First-principles data

| formula | symmetry | case | method | result | experiment |
|---|---|---|---|---|---|
| Si | Ia-3 | C substituting for Si, 1 in 64 | r²SCAN | lattice constant a 6.604 Å; mean distance from the doped site to its 4 nearest neighbours 2.008 Å; change in volume per atom -1.893 % | - |
| RhPd3 | I4/mmm | Pt_Pd (site 1 of 2), 1-in-24 replacement | r²SCAN | lattice constant a 3.873 Å; lattice constant c 7.870 Å; mean distance from the doped site to its 12 nearest neighbours 2.752 Å; change in volume per atom 0.021 % | - |
| Y3BiO7 | P-1 | Ge_Bi (site 2 of 2), 1-in-4 replacement | HSE | lattice constant a 6.470 Å; lattice constant b 6.401 Å; lattice constant c 7.554 Å; mean distance from the doped site to its 6 nearest neighbours 1.906 Å; change in volume per atom -2.193 % | - |
| Cs2PdCuCl6 | I4/mmm | S substituting for Cl (next to 1 Cu), 1 in 24 | r²SCAN | lattice constant a 7.154 Å; lattice constant c 9.980 Å; mean distance from the doped site to its nearest neighbour 2.219 Å; change in volume per atom -0.434 % | - |
| Sc8C2O | C2/m | - | r²SCAN | lattice constant a 11.21 Å; lattice constant b 6.670 Å; lattice constant c 5.586 Å; density 3.338 g/cm³; mean distance to the nearest neighbour 2.231 Å; β of the conventional cell 107.9 ° | - |
| β-HgS | F-43m | Ag substituting for Hg, 1 in 27 | r²SCAN | lattice constant a 5.918 Å; mean distance from the doped site to its 4 nearest neighbours 2.513 Å; change in volume per atom -0.569 % | - |
| CaNi3Si2 | P6/mmm | Ge_Si, 1-in-12 replacement | r²SCAN | lattice constant a 5.184 Å; lattice constant c 3.579 Å; mean distance from the doped site to its 6 nearest neighbours 2.376 Å; change in volume per atom 0.656 % | - |
| Cu2CdSiS2Te2 | C2 | - | r²SCAN | lattice constant a 12.28 Å; lattice constant b 5.807 Å; lattice constant c 5.794 Å | - |
| B27 TiSi | - | - | r²SCAN | lattice constant a 6.505 Å; lattice constant b 3.632 Å; lattice constant c 4.990 Å; density 4.279 g/cm³; mean distance to the nearest neighbour 2.476 Å; mean distance from Ti to its 7 nearest neighbours 2.618 Å | a = 6.55, b = 3.64, c = 4.99 Å (published cell of synthetic TiSi, on the paper's own axes), density 4.21 g/cm³ (X-ray) |
| Co5NiCu2 | Pmm2 | - | r²SCAN | lattice constant a 2.482 Å; lattice constant b 8.203 Å; lattice constant c 4.293 Å | - |
| B4P2AsSb | P-4m2 | - | r²SCAN | lattice constant a 3.369 Å; lattice constant c 9.605 Å | - |
| Mn2ZnC | P63/mmc | - | GGA-PBEsol | lattice constant a 2.811 Å; lattice constant c 12.46 Å | - |
| zircon-type LuVO4 | I41/amd | W_Lu, x_W = 25% | r²SCAN | lattice constant a 6.914 Å; lattice constant c 6.191 Å; mean distance from the doped site to its 8 nearest neighbours 2.115 Å; change in volume per atom -3.262 % | - |
| Hf3VC4 | Pm-3m | Mn_Hf, 1-in-12 replacement | r²SCAN | lattice constant a 4.513 Å; mean distance from the doped site to its 6 nearest neighbours 2.196 Å; change in volume per atom -1.713 % | - |
| PbSnSSe | P21/m | - | r²SCAN | lattice constant a 7.400 Å; lattice constant b 4.248 Å; lattice constant c 7.462 Å | - |
| Zr5Ga3 | P63/mcm | V substituting for Zr (8-fold site), 1 in 20 | r²SCAN | lattice constant a 8.081 Å; lattice constant c 5.659 Å; mean distance from the doped site to its 8 nearest neighbours 2.758 Å; change in volume per atom -1.946 % | - |